Simulation summary

Within RPBE, ZnCr2O4 (No. 227) (remark: without LO-TO splitting) is found to have an ω_max(Γ) of 626 cm^-1. Experimentally, it has a highest zone-centre phonon of 692 cm⁻¹ (cubic spinel, single crystal, Raman scattering).
Within DFT (PBE), B20 PtAl (P213) is found to have an a-axis length of 4.915 Å. Experimentally, PtAl (P213) has a = 4.863 Å (FeSi type, powder XRD with LaB6 standard).
kamiokite (Fe2Mo3O8) was studied in r²SCAN+rVV10 (remark: in its own antiferromagnetic order), where its magnetic moment per atom equals 0.00 μB per atom.
Within RPA, A15 Mo3Ga (No. 223) (at the r2SCAN geometry) is found to have an atomization energy per atom of 5.63 eV atom⁻¹.
jamesonite (Pb4FeSb6S14) was studied in r²SCANh, where its bulk modulus K equals 29 GPa.
Within LC-ωPBE, omeiite (OsAs2) (Pnnm) (on the r2SCAN structure) is found to have a calculated minimum direct energy gap of 5.94 eV.
Cs3As (No. 185) was studied in r²SCANh, where its a-axis length equals 10.848 Å and its c equals 11.244 Å. Experiment gives it a = 10.783, c = 11.147 Å (single crystal, 293 K, single-crystal X-ray diffraction).
Ba2GdNbO6 (No. 87) was studied in PBE0, where its electronic part of the relative permittivity (εel) equals 4.24.
Within BLYP, BaTm2CuO5 (No. 62) is found to have an a-axis length of 12.230 Å, a cell parameter along the b axis of 5.705 Å and a c of 7.277 Å. Experimentally, it has a = 12.095, b = 5.6, c = 7.06 Å (diffraction, on the paper's own axes).
Within PET-MAD, harmonic, on a structure that the potential relaxed and DFT didn't, B1 NaF (remark: without LO-TO splitting) is found to have an ω_max(Γ) of 270 cm^-1. In the lab, it shows a highest zone-centre phonon of 250.5 cm⁻¹.
Cr2O3 (No. 167) was studied in DFT (PBE), where its electronic part of the relative permittivity (εel) equals 9.88. Experimentally, it has an electronic permittivity of 6.5 (from n squared).
Within revPBE, BaH2 (Pnma) is found to have an a-axis length of 6.925 Å, a cell parameter along the b axis of 4.200 Å and a c of 7.927 Å. In experiments on it, a = 6.81, b = 4.168, c = 7.87 Å (powder X-ray diffraction, on the paper's own axes).